Calculated properties

Crystal & Space group & System & Functional & Average volume per atom [Å³ per atom] & experimental value \\
\hline
Co-Al compound Co7Al & Fm-3m & - & PBEsol & 11 & - \\
Mg2Ga2S2Se3 & P-3m1 & - & HSE06+D3(BJ) & 21 & - \\
tantalum(IV) selenide (TaSe2) & R-3m & ε_biax = -0.8% in the (0001) plane & rev-vdW-DF2 & 22 & unstrained TaSe2 (P63/mmc): volume 21.75 Å³/atom (diffraction) \\
Pd-Ni compound Pd2Ni & Pnma & AFM, alternating (010) planes & r²SCAN & 14 & - \\